With r2SCAN+U, we obtain for MnO2 (space group Fd-3m) a formation enthalpy of -1.77 eV/atom. As measured, MnO2 (pyrolusite, P42/mnm) has a formation enthalpy of -520.03 kJ/mol (298 K).
With PBEsol, we obtain for rhombohedral PbZrB (space group R$\bar{3}$m, #166) a formation enthalpy of -0.56 eV/atom.
Calculations on tetragonal AlLiSi$_{2}$As$_{4}$ (space group P$\bar{4}$2c, #112) with r²SCAN yield a formation enthalpy of -0.35 eV/atom.
Calculations on orthorhombic AlNbB (space group Cmcm, #63) with r²SCAN yield a formation enthalpy of -0.58 eV/atom.
Calculations on tetragonal ScSbO$_{4}$ (space group I4$_{1}$md, #109) with r²SCAN yield a formation enthalpy of -2.53 eV/atom.
With r²SCAN, we obtain for trigonal Sn$_{5}$Mg$_{2}$Te$_{8}$ (space group P$\bar{3}$m1, #164) a formation enthalpy of -0.40 eV/atom.
Calculations on monoclinic TiMnO$_{4}$ (space group P2$_{1}$/c, #14) with HSE06 yield a formation enthalpy of -2.39 eV/atom.
Calculations on FeBi2 (space group I4/mcm) with r²SCAN yield a formation enthalpy of 0.36 eV/atom.
Calculations on orthorhombic CuCsS$_{4}$ (space group P2$_{1}$2$_{1}$2$_{1}$, #19) with r²SCAN yield a formation enthalpy of -0.54 eV/atom.
Calculations on tetragonal Pd$_{7}$Sc (space group I4/mmm, #139) with r²SCAN yield a formation enthalpy of -0.46 eV/atom.
With r2SCAN+rVV10, we obtain for orthorhombic Cd$_{10}$Ag$_{2}$Ca (space group Fmmm, #69) a formation enthalpy of -0.12 eV/atom.
Calculations on monoclinic Hf$_{3}$Lu$_{4}$S$_{12}$ (space group C2/m, #12) with r2SCAN+D4 yield a formation enthalpy of -2.05 eV/atom.
Calculations on orthorhombic TaZr$_{2}$Hf$_{3}$C$_{4}$N$_{2}$ (space group Pmma, #51) with PBEsol yield a formation enthalpy of -1.28 eV/atom.
With r²SCAN, we obtain for tetragonal SrCeAs$_{2}$O$_{8}$ (space group I$\bar{4}$m2, #119) a formation enthalpy of -2.37 eV/atom.
Calculations on γ-brass Zn$_{11}$Pd$_{2}$ with r²SCAN yield a formation enthalpy of -0.26 eV/atom.
Calculations on orthorhombic SnHg$_{4}$Se$_{6}$ (space group C222, #21) with r2SCAN+rVV10 yield a formation enthalpy of -0.27 eV/atom.
Calculations on hexagonal Cu$_{2}$Pt$_{6}$CaNaB$_{2}$ (space group P6/mmm, #191) with r²SCAN yield a formation enthalpy of -0.56 eV/atom.
Calculations on orthorhombic Al$_{3}$ZrY$_{5}$Si$_{6}$ (space group Imm2, #44) with r²SCAN yield a formation enthalpy of -0.78 eV/atom.
With r2SCAN+rVV10, we obtain for monoclinic Ag$_{5}$LaBa$_{2}$Se$_{6}$ (space group C2/m, #12) a formation enthalpy of -1.21 eV/atom.
With r2SCAN+rVV10, we obtain for cubic BiTlCs$_{2}$Se$_{3}$ (space group P2$_{1}$3, #198) a formation enthalpy of -0.89 eV/atom.
With r²SCAN, we obtain for K7AgSi4O12 (space group Pm) a formation enthalpy of -2.39 eV/atom.
With r2SCAN+rVV10, we obtain for Ce₂MnN₃ (space group Immm, orthorhombic) a formation enthalpy of -1.55 eV/atom. Experiment gives Ce2MnN3 (Immm) a formation enthalpy of -928 kJ/mol (oxide-melt drop solution calorimetry).
Calculations on Al₄SbSiTe₃ (space group P3m1, trigonal) with r2SCAN+D4 yield a formation enthalpy of -0.32 eV/atom.
With r2SCAN+rVV10, we obtain for orthorhombic InMgSbTe (space group Pca2$_{1}$, #29) a formation enthalpy of -0.56 eV/atom.